Computed values

ordered CuGaSe₁.₅S₀.₅ in C2 by GW (G0W0@r²SCAN) -> calculated minimum direct band gap 1.54 eV, calculated E_gap with SO coupling 1.53 eV, calculated minimum vertical band gap in the presence of SOC 1.53 eV; vs measured: CuGaSe1.5S0.5 (alloy, I-42d): optical gap 1.67 eV (absorption), band gap 1.87 eV (experimental value quoted from Samanta)
OsFr₃F₇ in P4/mbm, 189Os Mössbauer spectrum by r2SCAN -> Os quadrupole coupling constant 33.09 mm/s, Vzz(Os) 46.5 ×10²¹ V/m², ηQ(Os) 0.10
Nb₂TiTe₂Se₄ in Cm by r²SCAN+rVV10 -> volume magnetization μ0M 0.091 T, spin polarization at EF -54 %
PtNi₃Si₄ in Pm by r2SCAN -> Vzz(Pt) 9.65 ×10²¹ V/m², ηQ(Pt) 0.11
Ge–Sb–Te–Se glass (10 at.% Ge, 55 at.% Sb, 26 at.% Te and 9 at.% Se) by r²SCAN with HSE06's shift (remark: a learned potential made the glass; this method failed a lab check: Tauc gap, between like materials) -> calculated optical band gap (Tauc) 0.372 eV
Ti₂O₉P₂ in P1̄, at 600 K by r2SCAN -> median group speed of heat-carrying modes in the direction of best heat conduction 2.4 km/s, κ-weighted median phonon lifetime for transport along the most conductive direction 2.2 ps
BaV2TeO8 in P21/c, F on O's site, site 4e at 0.37 0.54 0.95, in the growth that favours it most by r²SCAN with HSE06 band edges (remark: further charges may be stable) -> midgap formation energy 0.53 eV
CrFe2Pt in I-4m2 by r²SCAN with spin–orbit coupling -> orbital magnetic moment of platinum with spins along the a axis 0.063 μ_B